First-principles data

AgInSe2 (Amm2) / PET-OMat-S (machine-learned potential) / arithmetic mean of the Voigt and Reuss shear moduli 11.31 GPa / VRH-averaged elastic modulus E 31.08 GPa / largest normal-mode wavenumber at the simulation cell's Brillouin-zone center 201.2 cm^-1 / total-energy difference E − E(ordered I-42d) 67.93 meV per atom / Voigt-Reuss-Hill Poisson ratio ν_VRH 0.374 / longitudinal acoustic velocity (polycrystalline average) 3.228 km s⁻¹; vs measured: AgInSe2 (tetragonal chalcopyrite, I-42d): longitudinal speed of sound 3.296 km/s (ceramic, ultrasonic resonance interference)
Nb3Mn5Co3Zn (P3m1) / PET-OMat-S (machine-learned potential) / arithmetic mean of the Voigt and Reuss shear moduli 78.40 GPa / VRH-averaged elastic modulus E 205.8 GPa / elastic tensor component C11 300.9 GPa / elastic tensor component C12 131.1 GPa / elastic tensor component C13 121.7 GPa / elastic tensor component C33 298.9 GPa
Ag2HgSnSe3Te (Cm) / N12 / arithmetic mean of the Voigt and Reuss shear moduli 14.10 GPa / VRH-averaged elastic modulus E 38.20 GPa / Voigt-Reuss-Hill Poisson ratio ν_VRH 0.355 / longitudinal acoustic velocity (polycrystalline average) 3.134 km s⁻¹ / transverse sound velocity vt of the polycrystalline aggregate 1.486 km s⁻¹ / θD from elastic constants 161.6 K
Ta3W3Ti2 (Immm) / EAM (force field) / arithmetic mean of the Voigt and Reuss shear moduli 78.99 GPa / VRH-averaged elastic modulus E 208.3 GPa / Voigt-Reuss-Hill Poisson ratio ν_VRH 0.318 / longitudinal acoustic velocity (polycrystalline average) 4.523 km s⁻¹ / transverse sound velocity vt of the polycrystalline aggregate 2.335 km s⁻¹ / θD from elastic constants 302.4 K
hcp Ar (P63/mmc) / r2SCAN+D3(BJ) / arithmetic mean of the Voigt and Reuss shear moduli 1.90 GPa / VRH-averaged elastic modulus E 4.74 GPa / elastic tensor component C11 5.89 GPa / elastic tensor component C12 2.21 GPa / elastic tensor component C13 1.36 GPa; vs measured: Ar (solid, Fm-3m): shear modulus 1 GPa (76.8 K, Hill average of single-crystal elastic constants), Young's modulus 3.5 GPa (0 K)
HfSe2 (R-3m) / rev-vdW-DF2 / arithmetic mean of the Voigt and Reuss shear moduli 16.61 GPa / VRH-averaged elastic modulus E 42.61 GPa / elastic tensor component C11 113.7 GPa / elastic tensor component C12 23.37 GPa / elastic tensor component C13 8.91 GPa
CsLiTeBr4Cl2 (C2) / r2SCAN / arithmetic mean of the Voigt and Reuss shear moduli 4.43 GPa / VRH-averaged elastic modulus E 11.82 GPa / Voigt-Reuss-Hill Poisson ratio ν_VRH 0.335 / longitudinal acoustic velocity (polycrystalline average) 2.328 km s⁻¹ / transverse sound velocity vt of the polycrystalline aggregate 1.161 km s⁻¹
RbInAsH (P6_3mc) / PBEsol / arithmetic mean of the Voigt and Reuss shear moduli 18.82 GPa / VRH-averaged elastic modulus E 46.56 GPa / elastic tensor component C11 66.21 GPa / elastic tensor component C12 26.45 GPa / elastic tensor component C13 15.34 GPa
RuCo2NiGe2 (P3m1) / PBEsol / arithmetic mean of the Voigt and Reuss shear moduli 35.14 GPa / VRH-averaged elastic modulus E 100.2 GPa / elastic tensor component C11 314.5 GPa / elastic tensor component C12 238.3 GPa / elastic tensor component C13 131.7 GPa / elastic tensor component C33 382.9 GPa
InAl4NAs4 (Imm2) / SevenNet-0 (machine-learned potential) / arithmetic mean of the Voigt and Reuss shear moduli 26.93 GPa / VRH-averaged elastic modulus E 70.63 GPa / Voigt-Reuss-Hill Poisson ratio ν_VRH 0.311 / longitudinal acoustic velocity (polycrystalline average) 4.880 km s⁻¹ / transverse sound velocity vt of the polycrystalline aggregate 2.554 km s⁻¹ / θD from elastic constants 305.5 K
Ti2Cu3Ga (Cmmm) / r2SCAN (remark: doubtful) / arithmetic mean of the Voigt and Reuss shear moduli 46.70 GPa / VRH-averaged elastic modulus E 125.4 GPa / Voigt-Reuss-Hill Poisson ratio ν_VRH 0.343 / longitudinal acoustic velocity (polycrystalline average) 5.252 km s⁻¹ / transverse sound velocity vt of the polycrystalline aggregate 2.567 km s⁻¹ / θD from elastic constants 357.0 K
Zr3Pd (Pm-3n) / SevenNet-0 (machine-learned potential) / arithmetic mean of the Voigt and Reuss shear moduli 15.12 GPa / VRH-averaged elastic modulus E 43.51 GPa / elastic tensor component C11 145.0 GPa / elastic tensor component C12 105.5 GPa / elastic tensor component C44 12.63 GPa / Voigt-Reuss-Hill Poisson ratio ν_VRH 0.439
Sn2PbS3 (I4/mmm), on the lattice of Sn2HgS3 / r2SCAN+rVV10 / arithmetic mean of the Voigt and Reuss shear moduli 32.74 GPa / VRH-averaged elastic modulus E 86.89 GPa / elastic tensor component C11 141.2 GPa / elastic tensor component C12 111.3 GPa / elastic tensor component C13 20.95 GPa / elastic tensor component C33 172.0 GPa
In2Al3As3Bi2 (Imm2) / PET-MAD-S 1.6 (machine-learned potential) / arithmetic mean of the Voigt and Reuss shear moduli 26.28 GPa / VRH-averaged elastic modulus E 67.75 GPa / Voigt-Reuss-Hill Poisson ratio ν_VRH 0.289 / longitudinal acoustic velocity (polycrystalline average) 3.996 km s⁻¹ / transverse sound velocity vt of the polycrystalline aggregate 2.176 km s⁻¹ / θD from elastic constants 236.5 K
Eu (P6_3/mmc) / SevenNet-l3i5 (machine-learned potential) / arithmetic mean of the Voigt and Reuss shear moduli 6.30 GPa / VRH-averaged elastic modulus E 16.66 GPa / elastic tensor component C11 24.58 GPa / elastic tensor component C12 13.84 GPa / elastic tensor component C13 9.46 GPa / elastic tensor component C33 25.15 GPa; vs measured: Eu (Im-3m): shear modulus 7.9 GPa; Eu (bcc, Im-3m): Young's modulus 18.2 GPa (298 K)
NbZrW2C4 (Imma), Imma-type order, 62% pairs of dissimilar atoms / MACE-MPA-0 (machine-learned potential) / arithmetic mean of the Voigt and Reuss shear moduli 173.5 GPa / VRH-averaged elastic modulus E 447.3 GPa / largest normal-mode wavenumber at the simulation cell's Brillouin-zone center 709.0 cm^-1 / total-energy difference E − E(ordered P2/m) 62.71 meV per atom / Voigt-Reuss-Hill Poisson ratio ν_VRH 0.289 / longitudinal acoustic velocity (polycrystalline average) 7.269 km s⁻¹
LaPd4Zn (F-43m) / SevenNet-0 (machine-learned potential) / arithmetic mean of the Voigt and Reuss shear moduli 14.90 GPa / VRH-averaged elastic modulus E 42.98 GPa / total energy with respect to the Cmmm structure 103.7 meV per atom / Voigt-Reuss-Hill Poisson ratio ν_VRH 0.443 / longitudinal acoustic velocity (polycrystalline average) 3.911 km s⁻¹ / transverse sound velocity vt of the polycrystalline aggregate 1.256 km s⁻¹
TiMnIrGe (F-43m) / MACE-MPA-0+D3(BJ) (machine-learned potential) / arithmetic mean of the Voigt and Reuss shear moduli 86.91 GPa / VRH-averaged elastic modulus E 229.3 GPa / elastic tensor component C11 283.6 GPa / elastic tensor component C12 175.7 GPa / elastic tensor component C44 119.6 GPa / Voigt-Reuss-Hill Poisson ratio ν_VRH 0.319
Au3Bi (Pmmn) / MACE-MPA-0 (machine-learned potential) / arithmetic mean of the Voigt and Reuss shear moduli 15.47 GPa / VRH-averaged elastic modulus E 43.88 GPa / Voigt-Reuss-Hill Poisson ratio ν_VRH 0.418 / longitudinal acoustic velocity (polycrystalline average) 2.670 km s⁻¹ / transverse sound velocity vt of the polycrystalline aggregate 1.004 km s⁻¹ / θD from elastic constants 121.7 K
Cd2Mg2SeTe3 (P3m1) / SevenNet-l3i5 (machine-learned potential) / arithmetic mean of the Voigt and Reuss shear moduli 12.23 GPa / VRH-averaged elastic modulus E 32.90 GPa / elastic tensor component C11 52.71 GPa / elastic tensor component C12 30.39 GPa / elastic tensor component C13 23.62 GPa / elastic tensor component C33 58.27 GPa
Ga4C3 (R-3m), at the lattice parameters of Al4C3 / r2SCAN / arithmetic mean of the Voigt and Reuss shear moduli 124.3 GPa / VRH-averaged elastic modulus E 312.2 GPa / elastic tensor component C11 394.6 GPa / elastic tensor component C12 152.0 GPa / elastic tensor component C13 102.5 GPa
Cd3STe2 (Imm2) / r2SCAN / arithmetic mean of the Voigt and Reuss shear moduli 15.13 GPa / VRH-averaged elastic modulus E 40.91 GPa / Voigt-Reuss-Hill Poisson ratio ν_VRH 0.352 / longitudinal acoustic velocity (polycrystalline average) 3.486 km s⁻¹ / transverse sound velocity vt of the polycrystalline aggregate 1.665 km s⁻¹
CoPdSi (P6_3/mmc) / SevenNet-l3i5 (machine-learned potential) / arithmetic mean of the Voigt and Reuss shear moduli 48.16 GPa / VRH-averaged elastic modulus E 134.6 GPa / elastic tensor component C11 301.9 GPa / elastic tensor component C12 228.4 GPa / elastic tensor component C13 157.0 GPa / elastic tensor component C33 291.2 GPa
RhNi6AgAl8 (Cmmm) / PET-OMat-S (machine-learned potential) / arithmetic mean of the Voigt and Reuss shear moduli 66.61 GPa / VRH-averaged elastic modulus E 174.4 GPa / Voigt-Reuss-Hill Poisson ratio ν_VRH 0.309 / longitudinal acoustic velocity (polycrystalline average) 6.167 km s⁻¹ / transverse sound velocity vt of the polycrystalline aggregate 3.240 km s⁻¹ / θD from elastic constants 461.9 K